DFT results

Q: What does TM give for Mn5Te6 (R-3)?
A: The density of electronic states g(E) within roughly 0.4 eV on either side of the Fermi level is 0.746 states/eV per atom, the degree of spin polarisation around E_F is -13.54 % and the maximum local spin moment is 3.506 μB.

Task: estimate the optB88-vdW result for double perovskite Cs2AgAuCl6 (No. 139).
Answer: formation enthalpy -1.52 eV atom⁻¹

Q: What does rVV10 give for an atomically thin sheet of Zr2Pt3Se10 (No. 12) (1 layer)?
A: The electron affinity (EA) is 4.78 eV.

Q: What does HSE06 hybrid DFT give for the (001) LaAu surface (No. 62) (5.9 Å film) (remark: doubtful: it includes the strain energy of another functional's geometry)?
A: The surface formation energy is 0.98 J m⁻².

Task: estimate the r2SCAN+rVV10 result for an As substitutional on Sb (As(Sb)) in ordered InP0.75Sb0.25 (No. 38) (1 in 4).
Answer: calculated widest band gap in the vicinity of the Fermi level 0.335 eV and calculated highest occupied to lowest unoccupied eigenvalue gap 0.335 eV

Q: What does DFT (PBEsol) give for a sheet of Hf3SSe2Te3 (R3) (2 layers) (remark: doubtful)?
A: The WF is 4.86 eV.

Task: estimate the r2SCAN-L result for a film, in (110) orientation, of WCu4Al3 (about 8 Å thick, with Pt for the outermost Al).
Answer: WF 4.71 eV

Task: estimate the TASK result for the (110) TaCoCuAl surface (No. 99) (9.9 Å film).
Answer: WF 4.18 eV

Q: What does DFT (PBEsol) give for InAlGa3BP6 (No. 8)?
A: The cell volume per atom is 19.4 Å^3/atom.

Task: estimate the DFT (PBEsol) result for the (11-20) surface of BeCdHgS3 (P3m1) (7.8 Å film).
Answer: surface formation energy 0.19 J m⁻²

Q: What does r2SCAN meta-GGA give for a P substitutional on N (P(N)) (3-fold site) in Ca3TaNb3N8 (No. 166) (6.25% P)?
A: The a-axis lattice constant is 6.330 angstrom, the c-axis lattice parameter is 17.07 angstrom, the average distance from the impurity site to the 3 nearest atoms is 2.503 angstrom and the relative variation of the volume per atom is 3.349 %.

Task: estimate the PBEsol+SOC result for the (110) RuCoGa2 surface (No. 225) (4.1 Å film).
Answer: net spin moment 0.45 μ_B/atom

Q: What does r2SCAN meta-GGA give for a Ge substitutional on Te (Ge(Te)) in NiAs-type magnesium telluride (No. 194) (6.25% Ge) (remark: doubtful)?
A: The maximum local spin moment is 0.734 μB.

Q: What does r2SCAN meta-GGA give for a (100) film of Mn2ZrGe2 (about 8 Å thick (on the ordered crystal's own axes), with Ti for the outermost Mn) (remark: doubtful)?
A: The WF is 4.31 eV.

Q: What does DFT (PBEsol) give for Fe3Pt (I4/mmm)?
A: The cell volume per atom is 12.4 Å^3/atom.
In the lab, Fe3Pt (Pm-3m) shows a volume of 14.49 Å³/atom (diffraction).

Task: estimate the HISS result for YSnF7 (P21).
Answer: calculated widest band gap in the vicinity of the Fermi level 8.843 eV and calculated highest occupied to lowest unoccupied eigenvalue gap 8.843 eV

Q: What does r2SCAN meta-GGA give for ScAsO4 (P21/c)?
A: The strong-absorption edge at α = 10 × 10⁴ cm⁻¹ is 4.169 eV, the reflectivity at 589 nm is 13.61 %, the refractive index at 589 nm is 2.169, the absorption index k at 589 nm is 0.000, the refractive index at 193 nm is 2.310 and the absorption index k at 193 nm is 1.040.

Task: estimate the DFT-LDA result for a neutral Cu vacancy (site 2 of 4) in Mg3YCu8 (Cm) (36-atom cell).
Answer: density of electronic states g(E) within roughly 0.4 eV on either side of the Fermi level 0.460 states/eV per atom

Q: What does MACE-MPA-0 (machine-learned potential) give for SnSi2GeSe8 (C2)?
A: The K_0 is 18 GPa.

Task: estimate the r2SCAN meta-GGA result for the (100) Ca2Rh2Sb surface (No. 15) (14.4 Å film).
Answer: surface formation energy 1.19 J m⁻²

Task: estimate the r2SCAN+SOC result for the (110) L21 Zr2TiAl surface (4.8 Å film).
Answer: net spin moment 0.99 μ_B/atom

Task: estimate the DFT (PBEsol) result for the (110) ordered CdS0.5Se0.5 surface (No. 122) (4.2 Å film).
Answer: ionization potential 5.84 eV

Task: estimate the DFT (PBEsol) result for the (11-20) BaPd2Ga surface (No. 166) (13.1 Å film).
Answer: density of electronic states g(E) within roughly 0.2 eV on either side of the Fermi level 0.541 states/eV per atom

Q: What does r2SCAN meta-GGA give for a F substitutional on N (F(N)) (4-fold site) in hexagonal magnesium boron nitride (1 in 18)?
A: The a-axis lattice constant is 3.540 angstrom, the c-axis lattice parameter is 16.06 angstrom, the mean dopant–nearest-neighbour distance is 1.973 angstrom and the relative variation of the volume per atom is 1.168 %.